Calculated properties

Within EAM (force field), titanium aluminide (TiAl) (P-6m2, no. 187) is found to have a volume per atom of 17.6 Å3/atom.
zinc-blende ZnS (F-43m) was studied in PBE+D3(BJ), where its volume per atom equals 19.4 Å3/atom. In the lab, it shows a volume of 19.78 Å³/atom (diffraction).
Within DFT-LDA, Ge3Si5C4 (Pm) is found to have a volume per atom of 13.0 Å3/atom.
aluminum oxide (Al2O3) (R3m, no. 160) (-1% isotropic strain within the (0001) plane) was studied in PET-OMAD-S (machine-learned potential), where its volume per atom equals 9.0 Å3/atom. In the lab, unstrained Al2O3 (R-3c) shows a volume of 8.50 Å³/atom (diffraction).
Within MACE-MPA-0 (machine-learned potential), Pd2Co3Si10 (C2/m, no. 12) is found to have a volume per atom of 14.2 Å3/atom.
silver antimony selenide (AgSbSe2) (P4/mmm, no. 123) (uniaxial [110] strain of +1.5%) was studied in PET-OMat-S (machine-learned potential), where its volume per atom equals 24.2 Å3/atom.
Within GGA-PBEsol, Cd6SSe4Te (P3m1, no. 156) is found to have a volume per atom of 28.6 Å3/atom.
cementite-type nickel carbide (uniaxial [001] strain of +2.4%) was studied in r²SCAN, where its volume per atom equals 9.2 Å3/atom.
Sn3SiO8 (Pmmm, no. 47) was studied in SevenNet-0 (machine-learned potential), where its volume per atom equals 11.5 Å3/atom.
Li3SbNi2O6 (C2/m) (C2/m order with 67% unlike pairs) was studied in GGA-PBE, where its volume per atom equals 9.6 Å3/atom. As measured, Li3SbNi2O6 (C2/m) has a volume of 9.40 Å³/atom (298 K, diffraction).
TiAlLuO5 (Amm2, no. 38) (at 6 GPa) was studied in AM05, where its volume per atom equals 11.8 Å3/atom.
MgS (F-43m) was studied in r²SCAN, where its volume per atom equals 22.7 Å3/atom. Measurements on MgS (Fm-3m) find a volume of 17.61 Å³/atom (diffraction).
Within GGA-PBEsol, cubic perovskite PbSnO3 (Pm-3m) (started as Pm-3m) is found to have a volume per atom of 13.5 Å3/atom. As measured, PbSnO3 (Fd-3m) has a volume of 15.39 Å³/atom (diffraction).
wurtzite cadmium(II) oxide (+3% isotropic strain within the (11-20) plane) was studied in GGA-PBEsol, where its volume per atom equals 16.6 Å3/atom. In the lab, unstrained CdO (Fm-3m) shows a volume of 12.94 Å³/atom (diffraction).
Within rev-vdW-DF2, alpha-tin is found to have a volume per atom of 37.4 Å3/atom. In experiments on it, the volume is 34.19 Å³/atom (diffraction).
Within DFT-LDA, NaLaSn2O6 (Fm-3m) is found to have a volume per atom of 12.8 Å3/atom.
Within rigid-ion Morse (force field), Mg2SnGeO6 (R3) is found to have a volume per atom of 10.7 Å3/atom.
Within revPBE, C54-titanium disilicide (at 6 GPa) is found to have a volume per atom of 13.7 Å3/atom. When TiSi2 (Fddd) at ambient pressure is measured, the volume is 14.14 Å³/atom (diffraction).
thortveitite-type magnesium pyroarsenate was studied in GGA-PBEsol, where its volume per atom equals 11.9 Å3/atom. Experiment gives it a volume of 11.77 Å³/atom (diffraction).
Within r²SCAN, PTO (PbTiO3) (R3m, no. 160) is found to have a volume per atom of 12.5 Å3/atom. As measured, PbTiO3 (P4mm) has a volume of 12.63 Å³/atom (diffraction).
Cr3Si-type V3As was studied in GGA-PBE, where its volume per atom equals 13.2 Å3/atom.
Within DFT-LDA, SnHgSe3 (P3m1, no. 156) (uniaxial [11-20] strain of +1.2%) is found to have a volume per atom of 23.7 Å3/atom.
Within GGA-PBE, SnO2 (I4/m) (+1.6% uniaxial strain along [001]) is found to have a volume per atom of 15.8 Å3/atom. Experiment gives unstrained SnO2 (P42/mnm) a volume of 11.91 Å³/atom (diffraction).
Within r²SCAN, W2CSi (R-3m, no. 166) (at 4.5 GPa) is found to have a volume per atom of 12.4 Å3/atom.
ZnMgO2 (Pmmn, no. 59) (uniaxial [001] strain of +1.2%) was studied in GGA-PBE, where its volume per atom equals 10.0 Å3/atom.
Within r²SCAN, cubic BTO (Pm-3m, no. 221) is found to have a volume per atom of 12.8 Å3/atom. Experiment gives it a volume of 12.89 Å³/atom (diffraction).
Within DFT-LDA, Mo3VS8 (Imm2) is found to have a volume per atom of 16.6 Å3/atom.
ZrHfGe2O8 (I-4m2, no. 119) (-4.5% isotropic strain within the (001) plane) was studied in GGA-PBEsol, where its volume per atom equals 11.0 Å3/atom.
Within rVV10, ZnSnS2 (Pm, no. 6) (uniaxial [100] strain of -1%) is found to have a volume per atom of 25.8 Å3/atom.
NiPdAs (P-62m, no. 189) (uniaxial [11-20] strain of +1.2%) was studied in PET-MAD-S 1.6 (machine-learned potential), where its volume per atom equals 13.9 Å3/atom.
SiSn (Cm, no. 8) (-2% isotropic strain within the (100) plane) was studied in GGA-PBEsol, where its volume per atom equals 26.0 Å3/atom.
Within GGA-PBE, FeAs2 (Pnnm) is found to have a volume per atom of 15.4 Å3/atom. Experiment gives it a volume of 15.19 Å³/atom (diffraction).